{"formula": "Sr2PbAl2O3", "sg": "R32", "xc": "r2SCANh", "energy of formation [eV/atom]": -2.31}
{"formula": "BaSrMg2Ta2N6", "sg": "P21/m", "xc": "r²SCAN", "energy of formation [eV/atom]": -1.32}
{"formula": "LuNi4Si", "sg": "Cmmm", "xc": "r²SCAN", "energy of formation [eV/atom]": -0.60}
{"formula": "Na2Mo6Se3S3", "sg": "P31m", "xc": "r2SCAN+rVV10", "energy of formation [eV/atom]": -0.77}
{"formula": "Lu5Co6Ni5", "sg": "Imm2", "xc": "r²SCAN", "energy of formation [eV/atom]": -0.28}
{"formula": "Ni12Ge4BTe7", "sg": "R3m", "xc": "r²SCAN", "energy of formation [eV/atom]": -0.14}
{"formula": "Chevrel-phase MgMo3Se4", "sg": "P-1", "xc": "r²SCAN", "energy of formation [eV/atom]": -0.79}
{"formula": "Ni2As", "sg": "P4/nmm", "xc": "r²SCAN", "energy of formation [eV/atom]": -0.21}
{"formula": "Hf16Nb17Ge15", "sg": "Cm", "xc": "r²SCAN", "energy of formation [eV/atom]": -0.62}
{"formula": "orthorhombic SrZrO3", "sg": "Pnma", "xc": "r²SCAN", "energy of formation [eV/atom]": -3.60, "experiment": "formation enthalpy = -1768 kJ/mol (orthorhombic perovskite, powder, 298.15 K, emf third-law analysis combined with binary oxide data)"}
{"formula": "AgFe2F7", "sg": "P-1", "xc": "r²SCAN", "energy of formation [eV/atom]": -2.31}
{"formula": "Co2As2O5", "sg": "C2", "xc": "r2SCAN+U", "energy of formation [eV/atom]": -1.28}
{"formula": "Mo3Sb7", "sg": "Im-3m", "xc": "r²SCAN", "energy of formation [eV/atom]": 0.00}
{"formula": "Ca2YNiGa3", "sg": "Imm2", "xc": "PBEsol", "energy of formation [eV/atom]": -0.52}
{"formula": "Tl2Mg15Be15S32", "sg": "P2", "case": "no spin", "xc": "r2SCANh", "energy of formation [eV/atom]": -1.30}
{"formula": "Zn2PCl", "sg": "Pna21", "xc": "HSE06", "energy of formation [eV/atom]": -0.65}